r²SCAN, of the electrons alone, at long wavelengths gives Ca7GeN6 in #60 a refractive index n of 2.362 and a linear birefringence of 0.020.
r2SCAN gives Cs2TaSbO6 in #11 a net magnetic moment μ of 0.00 μB per atom.
r2SCAN gives BaCd4As3 in #166 a formation energy from the elements of -0.49 eV atom⁻¹.
HSE06 predicts that K2WS4 in #62 has a calculated minimum direct band gap of 2.57 eV and a calculated E_g (with SOC) of 2.57 eV.
a learned potential, which relaxed it where DFT didn't gives Ti2Si2AsSe in #99 a MLIP equilibrium volume V_0 of 15.73 Å^3/atom, a formation energy ΔE_f predicted by a machine-learned interatomic potential (MLIP) for its own relaxed structure of -0.755 eV atom⁻¹ and an energy above the convex hull after relaxation with a machine-learned potential alone of 30 meV per atom.
r²SCAN, of the electrons alone, at long wavelengths gives Cs3PO4 (caesium phosphate) in #62 a refractive index n of 1.644 and a linear birefringence of 0.011.
a symmetry test for piezoelectricity gives ZrO(SO4) (zirconyl sulfate) in #129 an abs(d_33) of 0.0 pC/N, a maximum thickness-extensional electromechanical coupling k_t² of 0.0 %, a largest d_33 over all crystal orientations of 0.0 pC/N, a maximum longitudinal piezoelectric constant e_33 of 0.00 C/m2, a maximum effective transverse piezoelectric coefficient e31,f of 0.00 C/m2 and a largest g_33 over all crystal orientations of 0 mV m/N.
r2SCAN predicts that FrRb2SnF7 in #127 has a formation energy from the elements of -2.96 eV atom⁻¹.
r2SCAN gives SrBe3P3 in #105 a V/N of 16.5 Å^3/atom.
r2SCAN gives RbKCdSiS4 in #82 a net magnetic moment μ of 0.00 μB per atom.
HSE06 predicts that KTlCl2 in #123 has a calculated band gap of 3.38 eV.
r2SCAN gives Ta3N4 in #38 a minimum plasma frequency over polarization directions of 1.24 eV, a solar absorptance of a flat surface of 62 %, a quasi-static Q_LSPR (−ε_1/ε_2) at 633 nm of 0.00 and an optical reflectance for 633 nm light of 36 %.
HSE06 predicts that GeWO4 in #15 has a calculated minimum direct band gap of 3.77 eV.
HSE06 gives beta-hafnium nitride chloride a calculated minimum direct band gap of 3.63 eV. In the lab, HfNCl (R-3m) shows a smallest direct gap of 4.0 eV (powder, optical spectroscopy).
HSE06 predicts that KNaTiO3 in #15 has a calculated minimum direct band gap of 5.52 eV, a ρ of 3.04 g cm⁻³ and an E_hull (compound itself excluded from the hull) of -16 meV per atom.
r²SCAN+rVV10 gives Cs6LiPb8 in R-3 a formation energy from the elements of -0.32 eV atom⁻¹.
r2SCAN gives Ra2BeF6 in #164 a formation energy from the elements of -3.80 eV atom⁻¹.
DD-r²SCANH with spin-orbit coupling predicts that K5Br7 in C2/m has an offset of the lowest direct gap above the band gap computed with DD-r²SCANH of 0.07 eV.
HSE06 gives SrAs in #194 a calculated minimum direct band gap of 0.60 eV.
r2SCAN gives Cd(SeCN)2 (cadmium selenocyanate) in #12 (remark: without LO-TO splitting) a highest optical phonon frequency at Γ of 2178 cm-1.
r²SCAN+rVV10 gives YBr4O(ClO2) in #7 a ρ of 3.98 g cm⁻³ and an atomization energy per atom of 3.15 eV atom⁻¹.
r2SCAN predicts that CaBr2 (calcium bromide) in #62 has a formation energy from the elements of -2.24 eV atom⁻¹. As measured, CaBr2 (Pnnm) has a formation enthalpy of -161.3 kcal/mol.
HSE06 predicts that Ba2Pb in #62 has a calculated minimum direct band gap of 0.37 eV.
r²SCAN, from the Fermi surface predicts that YbRu2As2 in I4/mmm has a ⟨ω_p⟩ of 3.42 eV.
HSE06 predicts that (CF4)(ClF3) in #8 has a calculated band gap of 4.79 eV.
r²SCAN+rVV10 gives NaHCl2 in R-3m a ρ of 1.78 g cm⁻³ and an atomization energy per atom of 2.88 eV atom⁻¹.
r²SCAN's bands fitted to HSE06's (with spin-orbit coupling) predicts that Li2MgH4 in #65 (temperature: 600, bands: hse06, doping: 21) has a HSE06+SOC band gap of the bands used (negative for band overlap) of 5.03 eV.
an independent-particle absorption spectrum (r²SCAN, shifted to HSE06's gap) predicts that LiCuZrS3 in #63 has a threshold energy hν for an absorption coefficient of 1 per micron of 1.38 eV, an electronic contribution to the relative permittivity at the independent-particle level of 8.24, a static birefringence Δn (IPA) of 0.385, a long-wavelength refractive index (IPA) of 2.87, a polarization anisotropy of the absorption onset of 0.96 eV and a calculated energy of the absorption threshold above the fundamental gap of 0.04 eV.
r2SCAN gives RbBr2Cl in #160 a formation energy from the elements of -1.12 eV atom⁻¹.
optB86b-vdW gives IrSbTe in #198 a ρ of 10.90 g cm⁻³ and an E_hull (compound itself excluded from the hull) of -83 meV per atom. In experiments on it, the density is 11.2 g/cm³ (pyrite type, 298 K, ordered, X-ray density).
r2SCAN gives LiMgAgIn in #216 a minimum plasma frequency over polarization directions of 7.05 eV, a solar absorptance of a flat surface of 32 %, a quasi-static Q_LSPR (−ε_1/ε_2) at 250 nm of 1.89, an optical reflectance for 250 nm light of 71 %, a visible light transmittance of a film 10 nm thick of 21 % and a reflectance difference between polarizations at 250 nm of 0 points.
the Bethe-Salpeter equation (on r²SCAN's bands, from G0W0's gap) gives Si(OH)F3 (trifluorosilanol) in #2 (gap: G0W0) a calculated optical gap (first bright exciton, based on the G₀W₀ band gap) of 10.97 eV.